How well do first-principles methods describe BaLa2PtO5 (P4/mbm)?

Volume: calculated: PBE 16.02 Å³/atom; r2SCAN 15.76 Å³/atom; r²SCAN+rVV10 15.56 Å³/atom | experiment: 15.73 Å³/atom (diffraction)